Calculated properties

Zn2SiO4 (I-42d), at 7.5 GPa / SevenNet-l3i5 (machine-learned potential) / volume 11.2 Å³/atom [experimental value: Zn2SiO4 (R-3) at ambient pressure: volume = 12.52 Å³/atom (diffraction)]
RhPt5Ag4 (P4/mmm) / DFT (PBEsol) / elastic stiffness constant C33 243.3 GPa / elastic stiffness constant C44 66.28 GPa / ν_H 0.368 / polycrystalline longitudinal sound velocity 4.169 km s⁻¹ / isotropic aggregate V_S 1.903 km s⁻¹ / Debye temperature Θ_D from the average sound velocity 256.5 K
orthorhombic Ce2O2Cl5 (#65) / MACE-MPA-0 (machine-learned potential) / volume 28.5 Å³/atom
tetragonal LiCd2GaS4 (lithium cadmium gallium sulfide) (#82), +1.5% biaxial strain in the (001) plane / HSE06 hybrid DFT / electron effective mass m* 0.23 m_0
trigonal YbAg2P2 (ytterbium silver phosphide) (#164), on the lattice of YbZn2P2 / DFT (PBEsol) / average nearest-neighbor distance ⟨d_NN⟩ 2.520 Å / average distance from the Ag site to its 4 nearest neighbors 2.503 Å
tetragonal Fe2Ni9Ge (iron nickel germanide) (#123) / DFT (PBEsol) / isotropic aggregate V_S 3.302 km s⁻¹ / Debye temperature Θ_D from the average sound velocity 497.9 K
monoclinic intermetallic AlNi2Cu5 (#12) / SCAN (remark: doubtful: it includes the strain energy of another functional's geometry) / formation energy per atom -0.15 eV atom⁻¹
cubic intermetallic NbV4Ni (#216) / PET-OMat-S (machine-learned potential) / polycrystalline longitudinal sound velocity 5.533 km s⁻¹ / isotropic aggregate V_S 2.313 km s⁻¹ / Debye temperature Θ_D from the average sound velocity 321.7 K